DFT results

BaBiLi (space group P-6m2)
functional: DFT-PBE
V/N: 34.2 A^3/atom

CdMgS2 (space group R-3m), at 8 GPa
functional: DFT-PBE
lowest optical phonon frequency at Γ (imaginary shown as negative): 134.3 cm⁻¹

Al3PAsSb (space group P3m1)
functional: DFT-PBE
V/N: 24.7 A^3/atom

K3GaSe3 (space group P21/c), -4.5% biaxial strain in the (010) plane, other dimensions held
functional: DFT-PBE
me*: 0.30 mₑ

HfTi3O8 (space group P2), +1.5% biaxial strain in the (001) plane
functional: DFT-PBE
longest O bond length in the first coordination shell: 2.223 angstrom
strain perpendicular to the (001) plane: -1.247 %

Hf3O8Ti (space group C2/m)
functional: vdW-DF2
calculated band gap: 2.23 eV

NbO2 (space group P63/mmc)
functional: PBE+D3(BJ)
density: 5.602 g/cc
average nearest-neighbor distance: 2.076 angstrom
a: 2.963 angstrom
unit-cell parameter c: 9.741 angstrom
average nearest-neighbor distance at the 3-coordinate O site: 2.076 angstrom
expt.: NbO2 (tetragonal, I41/a): density 5.9 g/cm³ (theoretical density)

Pt2SSe3 (space group P-1)
functional: DFT (LDA)
remark: doubtful: it includes the strain energy of another functional's geometry
energy difference ΔE with respect to the Pm ordered configuration: 0.202 meV per atom

CaTiCl5 (space group C2/c)
functional: DFT-PBEsol
E_f: -1.94 eV per atom

beryllium (space group P6_3/mmc), at 16 GPa
functional: r2SCAN+rVV10
mean density of states in a window of roughly ±0.2 eV centred on EF: 0.051 states/eV per atom
unscreened plasma energy averaged over polarisation directions: 6.135 eV
unscreened plasma energy in the basal plane: 6.591 eV
intraband plasma energy for polarisation parallel to the c axis: 5.104 eV
ρ0λ averaged over transport directions: 18.03 10⁻¹⁶ Ω m²
ab-plane ρ × λ: 15.96 10⁻¹⁶ Ω m²

BrClLi6O2 (space group P4/mmm), +1.2% uniaxial strain along [001]
functional: MACE-MPA-0 (machine-learned potential)
remark: without LO-TO splitting
highest Γ-point phonon frequency: 510 cm⁻¹

O6Pb2SSe (space group Pm)
functional: revPBE
calculated Eg^dir: 3.024 eV

cubic hafnium dioxide
functional: PET-OMat-S (machine-learned potential)
V/N: 10.9 A^3/atom
expt.: volume 11.15 Å³/atom (diffraction)

O6Si2Ti (space group C222)
functional: DFT-PBE
E_f: -2.87 eV per atom

Al3NP2 (space group P3m1)
functional: PBE0
calculated Eg^dir: 1.553 eV

Al2AsSb (space group R3m)
functional: DFT-PBE
calculated Eg^dir: 0.361 eV

Al5As3GaSb3 (space group Pm), +0.5% uniaxial strain along [001]
functional: HSE06@PBE
calculated band gap: 1.18 eV

w-boron nitride, +1.5% uniaxial strain along [0001]
functional: DFT-PBE
me*: 0.42 mₑ

LiMnPO4 (space group P-42c)
functional: r2SCAN0
largest on-site spin moment: 4.582 μ_B
expt.: LiMnPO4 (Pnma): ordered moment 4.29 μB (for Mn)

CoCuNiSn (space group F-43m)
functional: PET-OMat-S (machine-learned potential)
remark: without LO-TO splitting
highest Γ-point phonon frequency: 215 cm⁻¹

ruthenium oxide (space group P4_2/mnm), at 9 GPa
functional: GFN1-xTB (tight binding)
lowest optical phonon frequency at Γ (imaginary shown as negative): 148.2 cm⁻¹

In2MnSnTe4 (space group I-42m)
functional: DFT-PBEsol
net spin moment: 0.00 Bohr magnetons per atom

O6Sc2TiZn (space group R3)
functional: DFT-PBE
hole effective mass (harmonic mean over directions): 1.629 mₑ

NaAsSe2 (space group R-3m)
functional: DFT-PBEsol
V/N: 22.6 A^3/atom
expt.: NaAsSe2 (Pc): volume 25.47 Å³/atom (100 K, diffraction)